{"compound": "Rb₂BiSbO₄", "space_group": "C2", "system": "+3% uniaxial strain along [100], other dimensions held", "method": "PBEsol+D3(BJ)", "computed energy gap [eV]": 2.0}
{"compound": "CaSn₂S₃", "space_group": "I4/mmm", "method": "r2SCANh", "remark": "doubtful", "computed energy gap [eV]": 0.7}
{"compound": "GaAl₄P₄As", "space_group": "R3m", "method": "DFT (PBEsol)", "computed energy gap [eV]": 1.3}
{"compound": "SbO₂At", "space_group": "Cmcm", "method": "HSE12s", "computed energy gap [eV]": 0.0}
{"compound": "Sn₃PbGe₂Si₂", "space_group": "C2", "method": "vdW-DF-C09", "computed energy gap [eV]": 0.0}
{"compound": "BaCdO₂", "space_group": "P3₁21", "system": "on the lattice of BaZnO2", "method": "hybrid DFT (HSE06)", "computed energy gap [eV]": 3.3}
{"compound": "InGaN₂", "space_group": "R3m", "system": "at 8 GPa", "method": "PBE0-1/3", "computed energy gap [eV]": 2.8, "observed": "In0.5Ga0.5N (alloy, wurtzite, P63mc): band gap = 1.75 eV (film, 295 K, optical absorption)"}
{"compound": "P₂Se₅", "space_group": "Fdd2", "method": "r2SCAN50", "computed energy gap [eV]": 5.2}